{"formula": "Sb3AsO2S4", "sg": "Cm", "xc": "r2SCAN+D3(BJ)", "atomic volume [Å3/atom]": 21.1}
{"formula": "Sc₂N", "sg": "P-3m1", "case": "keeping the Sc₂O lattice", "xc": "DFT-r2SCAN", "lowest zone-center optical phonon frequency (negative if imaginary) [cm^-1]": 215.9}
{"formula": "AlCdSbTe", "sg": "R3m", "xc": "DFT (LDA)", "enthalpy of formation [eV per atom]": -0.22}
{"formula": "NiPdW", "sg": "Cmcm", "xc": "DFT-HSE06", "theoretical energy band gap [eV]": 0.00}
{"formula": "InB₃N₄", "sg": "P-43m", "case": "3 GPa", "xc": "GFN1-xTB (tight binding)", "theoretical energy band gap [eV]": 3.96}
{"formula": "AgAlSiSe4", "sg": "I-4", "xc": "AM05", "enthalpy of formation [eV per atom]": -0.51}
{"formula": "gittinsite (ZrCaSi₂O₇)", "xc": "DFT (LDA)", "remark": "doubtful: it includes the strain energy of another functional's geometry", "enthalpy of formation [eV per atom]": -3.41}
{"formula": "WMo₂Mn₆", "sg": "Fmmm", "xc": "r2SCAN+rVV10", "remark": "doubtful", "atomic volume [Å3/atom]": 14.1}
{"formula": "NiBa₃O₄", "sg": "R-3c", "case": "ε_[11-20] = -2.4%, uniaxial", "xc": "DFT-r2SCAN", "remark": "without LO-TO splitting", "highest Γ-point phonon frequency [cm^-1]": 625}
{"formula": "ordered Mg₀.₇₅Zn₀.₂₅S₀.₅Se₀.₅", "sg": "R3m", "xc": "DFT-r2SCAN", "theoretical energy band gap [eV]": 2.66}
{"formula": "Zr2Si", "sg": "P63/mmc", "xc": "PET-OMat-S (machine-learned potential)", "enthalpy of formation [eV per atom]": -0.58, "lab value": "Zr2Si (CuAl2 type, I4/mcm): formation enthalpy -50 kcal/mol (298 K)"}
{"formula": "Hf2RuRh", "sg": "Fm-3m", "xc": "DFT-PBEsol", "bulk modulus B0 [GPa]": 206}
{"formula": "AlIrF₆", "sg": "R-3", "xc": "DFT-r2SCAN", "lowest zone-center optical phonon frequency (negative if imaginary) [cm^-1]": 168.8}
{"formula": "zircon VLuO₄", "case": "+2.4% biaxial strain in (001), no Poisson relaxation", "xc": "SevenNet-0+D3(BJ) (machine-learned potential)", "strain energy per atom [meV atom⁻¹]": 13.52, "direction-averaged in-plane stress σip (positive for tension) [GPa]": 6.573}
{"formula": "zinc-blende CuO", "case": "ε_[110] = +2.4%, uniaxial", "xc": "DFT (LDA)", "lowest zone-center optical phonon frequency (negative if imaginary) [cm^-1]": 374.6}
{"formula": "ordered Hg₀.₈Zn₀.₂S", "sg": "I-4m2", "xc": "Hartree-Fock", "atomic volume [Å3/atom]": 26.5}
{"formula": "GaBP₂", "sg": "P3m1", "case": "ε_[1-100] = +2%, uniaxial", "xc": "PET-OMAD-S (machine-learned potential)", "strain energy per atom [meV atom⁻¹]": 2.871, "stress along the uniaxial loading direction (positive for tension) [GPa]": 3.009}
{"formula": "AgCs₃Br₂", "sg": "I4/mmm", "xc": "DFT-PBEsol", "lowest zone-center optical phonon frequency (negative if imaginary) [cm^-1]": 18.11, "mean clamped-ion dielectric constant": 3.544, "orientationally averaged refractive index in the long-wavelength limit": 1.883}
{"formula": "ScInRb₂S₄", "sg": "P-3m1", "xc": "DFT-PBEsol", "second-order elastic constant C33 [GPa]": 93.50, "second-order elastic constant C44 [GPa]": 26.92, "ν (Hill average)": 0.265, "vL (polycrystal) [km s⁻¹]": 4.684, "polycrystalline shear wave velocity [km s⁻¹]": 2.650, "Debye temperature derived from elastic moduli [K]": 303.8}
{"formula": "Pb₃O₄", "sg": "Pbam", "case": "ε_biax = +0.75% in the (100) plane", "xc": "DFT-r2SCAN", "lowest zone-center optical phonon frequency (negative if imaginary) [cm^-1]": 31.26, "mean clamped-ion dielectric constant": 5.892, "orientationally averaged refractive index in the long-wavelength limit": 2.427, "lab value": "unstrained Pb3O4 (P42/mbc): refractive index 2.42 (at 671 nm, mineralogical index in lithium light)"}
{"formula": "RuV₂TiN₂", "sg": "Imm2", "xc": "HISS", "DOS within ~0.2 eV of EF [states/eV per atom]": 0.297}
{"formula": "rhombohedral FeBiO₃", "xc": "MS-B86bl", "net spin moment [Bohr magnetons per atom]": 0.00, "lab value": "FeBiO3 (perovskite): saturation moment per atom 0.01 μB (in a saturating field, 5 K, weak ferromagnetism of canted antiferromagnet, epitaxial film, SQUID magnetometry)"}
{"formula": "TaMnRh2", "sg": "P4/mmm", "xc": "MACE-MPA-0 (machine-learned potential)", "lowest zone-center optical phonon frequency (negative if imaginary) [cm^-1]": 105.3}
{"formula": "SrPbCl4", "sg": "P4/mmm", "xc": "r2SCAN-L", "atomic volume [Å3/atom]": 28.3}
{"formula": "Ca3STe2", "sg": "I4/mmm", "xc": "PET-MAD-S 1.6 (machine-learned potential)", "enthalpy of formation [eV per atom]": -2.06}
{"formula": "anatase TiO₂", "sg": "I4₁/amd", "case": "ε_[001] = +0.8%, uniaxial", "xc": "DFT-PBEsol", "remark": "doubtful: two programs disagree under PBEsol", "300 K lattice thermal conductivity (LTC) transverse to the c axis [W/(m K)]": 10.77, "Tr(κL)/3 at room temperature with zero isotopic mass variance [W/(m K)]": 9.341, "lab value": "TiO2 (I41/amd): thermal conductivity 13.9 W/(m K) (film, 345 nm, in the basal plane, 295 K, beam-offset time-domain thermoreflectance)"}
{"formula": "ZnRb₂Cl₂Br₂", "sg": "I4/mmm", "xc": "HISS", "electron band mass [m₀]": 0.46}
{"formula": "Al₄CuPdLa₂", "sg": "Amm2", "xc": "N12", "atomic volume [Å3/atom]": 20.5}
{"formula": "Cd₂Ti₃", "sg": "R-3m", "case": "keeping the Ti₃Al₂ lattice", "xc": "WC", "DOS within ~0.2 eV of EF [states/eV per atom]": 1.083, "spin polarization near EF [%]": 6.76, "largest local spin magnetic moment μ_spin [μ_B]": 0.697}
{"formula": "ordered Sn₀.₅Ge₀.₅Se₂", "sg": "C2/m", "case": "ε_biax = +1.5% in the (100) plane", "xc": "DFT (LDA)", "strain energy per atom [meV atom⁻¹]": 3.180, "direction-averaged in-plane stress σip (positive for tension) [GPa]": 1.369}
{"formula": "MoInO₄F", "sg": "C2/m", "case": "ε_[001] = +3%, uniaxial", "xc": "DFT-r2SCAN", "mean clamped-ion dielectric constant": 2.887, "orientationally averaged refractive index in the long-wavelength limit": 1.699}
{"formula": "ordered In₀.₂₅Ga₀.₇₅P", "sg": "Pm", "case": "3 GPa", "xc": "GFN1-xTB (tight binding)", "remark": "without LO-TO splitting", "highest Γ-point phonon frequency [cm^-1]": 375}